Computed values

MgSn2HgSe4 (Imma), Imma order with 62% unlike pairs
functional: hybrid DFT (HSE06)
remark: doubtful: it includes the strain energy of another functional's geometry
ΔE relative to the P2/m configuration: 13.93 meV per atom

VNbTiRu3 (P4mm)
functional: DFT (PBEsol)
formation energy: -0.39 eV/atom

MgNi2Al (No. 194)
functional: SCAN
mean density of states in a window of roughly ±0.2 eV centred on E_F: 0.534 states/eV per atom
energy per atom referenced to the P4/mmm structure: 129.9 meV per atom

Ti3TaC3 (Cmcm), +1.6% biaxial strain in the (010) plane, other dimensions held
functional: hybrid DFT (HSE06)
calculated VBM–CBM gap: 0.00 eV

As3Cl14Br (No. 87)
functional: hybrid DFT (HSE06)
mass density: 2.475 g/cm3
mean NN distance: 2.227 Å
lattice constant a: 9.189 Å
unit-cell edge length c: 12.72 Å
mean distance between the As site and its first-shell neighbors: 2.153 Å

Hf2ZrTiO8 (No. 12), under biaxial strain of +1.5% in the (001) plane
functional: DD-r²SCANH
calculated VBM–CBM gap: 4.53 eV

C20H17ClN2O4 (No. 1)
functional: HSE06+D3
atomic volume: 9.8 A^3/atom
measured: volume 10.29 Å³/atom (296 K, diffraction)

Sn3CdS4 (No. 221), under biaxial strain of -1.6% in the (001) plane
functional: DFT (PBEsol)
atomic volume: 21.9 A^3/atom

C26H8Br2F14N2O4 (P-1), at 1 GPa
functional: r²SCAN+D3(BJ)
m_e*: 2.18 m₀

γ-nitrogen (N)
functional: HSE06+D3
unit-cell edge length c: 5.305 Å
mass density: 1.107 g/cm3
mean NN distance: 1.102 Å
measured: N2 (cubic, Pa-3): density 1.03 g/cm³ (20 K)

V2Si2O7 (No. 227)
functional: DFT (r2SCAN)
net spin moment: 0.36 μ_B/atom

NiAlSn (I4mm)
functional: SevenNet-0 (machine-learned potential)
lowest optical phonon frequency at Γ (imaginary shown as negative): 36.41 cm^-1

Pt8Ag (No. 139)
functional: DFT (PBEsol)
lowest optical phonon frequency at Γ (imaginary shown as negative): 19.66 cm^-1

beta-lead(II) oxide (No. 57), uniaxial [001] strain of -0.8%
functional: r²SCAN+D3(BJ)
remark: doubtful
direction-averaged hole mass m_h (harmonic mean): 2.360 m₀

anti-rutile dititanium nitride, uniaxial [001] strain of -4.5%
functional: PET-OMat-S (machine-learned potential)
atomic volume: 12.1 A^3/atom
measured: unstrained Ti2N (P42/mnm): volume 12.37 Å³/atom (diffraction)

Sr3Fe2O4F2 (No. 139)
functional: hybrid DFT (HSE06)
remark: doubtful: the run may have ended in a false, metastable or unconverged electronic or spin state
calculated VBM–CBM gap: 0.00 eV

Li2SnF6 (P321), +1% biaxial strain in the (10-10) plane
functional: evGW0@r²SCAN
calculated minimum direct band gap: 10.72 eV

SrPtSb (P63/mmc)
functional: rVV10
mean density of states in a window of roughly ±0.2 eV centred on E_F: 0.830 states/eV per atom

HgCdSTe (R3m), +2% biaxial strain in the (0001) plane
functional: rev-vdW-DF2
atomic volume: 32.0 A^3/atom

C4H6O2S2 (No. 2), pressure: 3 GPa
functional: HSE06+D3
calculated minimum direct band gap: 3.786 eV

okayamalite (Ca2B2SiO7), uniaxial [100] strain of -1%
functional: GW (G0W0 from PBEsol)
calculated minimum direct band gap: 8.486 eV

carbon dioxide (No. 136), pressure: 2 GPa
functional: r²SCAN+D3(BJ)
calculated minimum direct band gap: 7.990 eV

silver gallium telluride (No. 156)
functional: DFT (r2SCAN)
atomic volume: 27.3 A^3/atom
measured: AgGaTe2 (I-42d): volume 29.51 Å³/atom (diffraction)

TiPdNiAl (P-6m2), +1% biaxial strain in the (10-10) plane
functional: DFT (r2SCAN)
strain energy E_s: 2.310 meV per atom
mean in-plane stress (negative in compression): 2.633 GPa